Simulation summary

SiC: 4H-SiC with 1 C and 2 N added, structure a892cc / r2SCAN meta-GGA / E − E_start: -1.11 eV
MoS2:P ([P] = 10^17 cm⁻³, growth temperature 700 °C, anion share 0) / VASP (PBEsol) / log10 hole carrier concentration (cm-3): 16.86 / μ − μ_sat: 0.505 eV
TaTe2I2 (P-1) / r²SCAN+rVV10 / net magnetic moment μ: 0.00 Bohr magnetons per atom
Na2ThF6 (P321) / r2SCAN meta-GGA / calculated lowest direct bandgap: 7.40 eV
LaLuAg2Pb2 (P3m1) / r2SCAN meta-GGA / volume: 25.8 Å3/atom
LaOBr (lanthanum oxybromide) (P4/nmm) / r2SCAN meta-GGA / calculated lowest direct bandgap: 4.30 eV; vs lab value: band gap 5.35 eV (powder, diffuse reflectance)
c-BN with 10^18.5 cm⁻³ of Be incorporated during growth at 1100 °C and anion share 0 / VASP (PBEsol) / log10 hole carrier concentration (cm-3): 17.81 / log10 of the number of compensating elementary charges per cm³: 15.86 / μ − μ_sat: 0.803 eV
Pb2AuBr5 (P2_1/c) / HSE06 hybrid DFT / calculated lowest direct bandgap: 2.87 eV
ZrNF (zirconium nitride fluoride) (P2_1/c) / r2SCAN meta-GGA / mass per unit volume: 5.43 g cm⁻³ / E_hull (compound itself excluded from the hull): -100 meV per atom / cohesive energy per atom: 6.62 eV atom⁻¹
CaSi2 (I41/amd), (101) surface / r2SCAN meta-GGA / surface energy γ: 0.77 J/m^2
(100) TlAlSiS4 surface (P2) / r2SCAN meta-GGA / VBM depth below vacuum (semi-local functional): 4.46 eV / electron affinity χ from a semilocal functional: 2.07 eV
Re2Al (I4/mmm) / DFT (PBE) / enthalpy of formation: -0.25 eV atom⁻¹